First-principles data

* stannite InZn₂CuS₄ (I4̄2m, tetragonal), uniaxial ε_[110] = +2.4%, ε⊥ = 0: r2SCANh theoretical smallest direct gap 1.783 eV
* boron nitride (Fmm2, orthorhombic): DFT-HSE06 theoretical smallest direct gap 5.921 eV [measured: BN (hexagonal (layered), P63/mmc): smallest direct gap 6.42 eV (film, 300 K, photocurrent excitation spectroscopy)]
* SnTiS₄ (P3̄m1, trigonal): HSE06+D3(BJ) theoretical smallest direct gap 1.406 eV
* LaSeO (I4/mmm, tetragonal): PBEsol0 theoretical smallest direct gap 2.802 eV
* SnSc₂ZnN₄ (I4̄, tetragonal), constrained to the ZnAl₂SnN₄ lattice: HISS theoretical smallest direct gap 4.910 eV
* Li₂H₆PtO₆ (P3̄, trigonal), -2.25% biaxial strain in (0001), no Poisson relaxation: HSE06+D3 theoretical smallest direct gap 4.644 eV, energy relative to the unstrained cell 4.278 meV/atom, mean in-plane stress, positive in tension -3.568 GPa
* Mg₂BaO₃ (Immm, orthorhombic), at 4 gigapascals: DD-r2SCANH theoretical smallest direct gap 6.460 eV
* Ga₅InP₅Sb (P3m1, trigonal), -1.2% isotropic strain within the (0001) plane: DFT-HSE06 theoretical smallest direct gap 0.569 eV, energy relative to the unstrained cell 3.638 meV/atom, mean in-plane stress, positive in tension -2.191 GPa
* CdCaBaSe₃ (Cmcm, orthorhombic): DFT-r2SCAN theoretical smallest direct gap 2.339 eV
* RbLi2Bi (Fm-3m): DFT-HSE06 theoretical smallest direct gap 1.079 eV
* TlRb₂SbO₄ (Imm2, orthorhombic), constrained to the Rb₂TlPO₄ lattice: DFT-HSE06 theoretical smallest direct gap 4.052 eV
* LiGaSeS (I212121), +1.5% biaxial strain in the (001) plane, other dimensions held: HSEsol theoretical smallest direct gap 3.580 eV, energy relative to the unstrained cell 2.688 meV/atom, mean in-plane stress, positive in tension 1.316 GPa
* 2H-copper aluminum dioxide, uniaxial ε_[11̄00] = -4.5%, ε⊥ = 0: DFT-HSE06 theoretical smallest direct gap 3.811 eV
* ZnFr₂Te₂ (Ibam, orthorhombic): DFT-HSE06 theoretical smallest direct gap 2.571 eV
* ordered Rb₀.₅K₀.₅LiSe (P4mm, tetragonal): DFT (LDA) theoretical smallest direct gap 2.557 eV
* ordered In₀.₇₅Al₀.₂₅P (I4̄2m, tetragonal): DFT-HSE06 theoretical smallest direct gap 2.006 eV [measured: In0.75Al0.25P (alloy, P63mc): band gap 2.05 eV (nanostructure, 300 K, cathodoluminescence)]
* AgKF₂ (R3̄m, rhombohedral): DFT-HSE06 theoretical smallest direct gap 5.314 eV
* La₄O₄TeS (Cmmm, orthorhombic), +0.8% isotropic strain within the (100) plane: B3PW91 theoretical smallest direct gap 3.771 eV
* NaAgTe (Cmme): DD-RSH-CAM theoretical smallest direct gap 3.224 eV
* Ga₃P₂Sb (P3m1, trigonal): HISS+SOC theoretical smallest direct gap 0.551 eV [measured: Ga3P2Sb (alloy, F-43m): band gap 1.7 eV (film, spectroscopic ellipsometry)]
* Ga₂InSb₃ (I4̄m2, tetragonal), at 3 gigapascals: DFT-r2SCAN theoretical smallest direct gap 0.452 eV
* ordered Mg₀.₇₅Cd₀.₂₅O (P4̄3m, cubic): DD-PBE0 theoretical smallest direct gap 4.566 eV
* Nb₂SrBa₂O₈ (R3̄m, rhombohedral), constrained to the Ba₂SrV₂O₈ lattice: DFT-HSE06 theoretical smallest direct gap 6.292 eV
* GaZnCuSe₃ (Cm, monoclinic): HISS theoretical smallest direct gap 1.712 eV
* LiS₂ (P2₁/c, monoclinic): DFT-HSE06 theoretical smallest direct gap 1.464 eV
* MgBa₂TeO₆ (Fm3̄m, cubic): OFR2 theoretical smallest direct gap 2.226 eV
* Al₃P₂As (I4̄m2, tetragonal), +0.5% isotropic strain within the (001) plane: SCAN theoretical smallest direct gap 2.197 eV
* magnesium carbodiimide (R3̄m, rhombohedral), -3% strain applied along the [112̄0] axis: DD-r2SCANH theoretical smallest direct gap 7.319 eV
* silver thioaluminate (P3m1, trigonal), -0.75% isotropic strain within the (112̄0) plane: DD-RSH-CAM theoretical smallest direct gap 3.297 eV [measured: unstrained AgAlS2 (chalcopyrite, I-42d): band gap 3.13 eV]
* PbCs₂Br₄ (C2/m, monoclinic), -2% isotropic strain within the (010) plane: DFT-HSE06 theoretical smallest direct gap 3.826 eV
* CaAgSb (P63mc): DFT-HSE06 theoretical smallest direct gap 1.209 eV
* ordered Hg₀.₇₅Zn₀.₂₅Se₀.₂₅Te₀.₇₅ (Pmm2, orthorhombic): DFT-HSE06 theoretical smallest direct gap 0.305 eV